Calculations on In2PI (#187) with rev-vdW-DF2 yield a volume of 37.8 Å³/atom. With PET-OMat-S (machine-learned potential), we obtain for C15 HfCo2 (+1% [001] uniaxial strain) a volume of 13.5 Å³/atom. When unstrained HfCo2 (Fd-3m) is measured, the volume is 13.68 Å³/atom (diffraction). Calculations on Pb2CGe (#115) with PBEsol yield a volume of 24.7 Å³/atom. With revPBE, we obtain for GaAl2As3 (#156) a theoretical smallest direct gap of 1.213 eV.